crystal  symmetry  case  theory  magnetic moment per atom [μB per atom]  measured
Cu₂NiMoO₆  R3  -  optB88-vdW  0.14  -
Ti₃Ni₂In₃  P6̄2m  same cell size and shape as Ti₃Rh₂In₃  DFT-r2SCAN  0.28  -
Sr₂CoPO₆  Fm3̄m  -  vdW-DF2  0.40  -
GdScSi  I4/mmm  biaxial ε_∥ = +3%, (001) plane  DFT-r2SCAN  2.69  -
IrMn₃Ag₂  Pm  biaxial ε_∥ = -3%, (001) plane  DFT (LDA)  0.54  -
VSn₂S₂Se₄  C2/m  same cell size and shape as TaSn₂S₂Se₄  r²SCAN+rVV10  0.13  -
NbFe₂Si  Fm3̄m  -  PBEsol+SOC  0.24  -
NiGe₃S₄  Pmmm  -  DFT-PBEsol  0.01  -
LiNbCoAl  P4₂/mmc  -  MS0  0.17  -
FePd2Ni6  C2/m  -  WC  0.83  -
Co₂₁Ga₂B₆  Fm3̄m  external pressure of 4 GPa  DFT-r2SCAN  0.87  -
C4H12Br4FeAs  F-43m  at 3 GPa  HSE06+D3  0.23  -
Mg2NiO3  Immm  -  DFT-r2SCAN  0.00  -
EuCuAs  P4/nmm  -  DFT-HSE06  2.33  EuCuAs (hexagonal Ni2In-type, P63/mmc): saturation moment per atom 2.333 μB (single crystal, in a saturating field, 2 K, vibrating sample magnetometry)
MnIrO₄  C2/m  -  DFT (LDA)  0.39  -
Hf₂MoCo₆Al₃  P4/mmm  biaxial ε_∥ = +2.4%, (001) plane  DFT-PBEsol  0.34  -
ordered MoVS₀.₅Te₃.₅  P3m1  [0001] axis strained uniaxially by +0.5%  r²SCAN+D3(BJ)  0.17  -
PbFCl-type NdSF  -  -  DFT-r2SCAN  1.00  -
YTiF₆  Fm3̄m  biaxial ε_∥ = +1%, (110) plane  WC  0.12  -
Fe₇Ni  Pmmm  (001) in-plane biaxial strain of -2.25%, no out-of-plane cell relaxation  optPBE-vdW  2.13  -
CdCrSi4O10  P4/ncc  -  DFT-r2SCAN  0.25  -
Fe₂AlB₂ MAB phase  -  -  SCAN  0.60  saturation moment per atom 0.48 μB (2 K, saturation magnetisation)
UIrGe₂  Immm  -  DFT-r2SCAN  0.58  -
CoCu₃  Pm3̄m  -  DFT-PBEsol  0.31  -